{"compound": "MgSc2HfO6", "space_group": "R-3", "method": "r²SCAN0", "cell volume per atom [Å³ per atom]": 11.9}
{"compound": "AlGaMgO4", "space_group": "R3m", "method": "LDA", "cell volume per atom [Å³ per atom]": 10.2}
{"compound": "MgCdSn2Sb4", "space_group": "I-4", "method": "PET-OMAD-S (machine-learned potential)", "cell volume per atom [Å³ per atom]": 34.3}
{"compound": "magnesium tetraboride", "space_group": "Pnma", "system": "(001) biaxial strain, ε = +3.6%", "experiment": "unstrained MgB4 (Pnma): volume 9.04 Å³/atom (diffraction)", "method": "MS-PBEl", "cell volume per atom [Å³ per atom]": 9.4}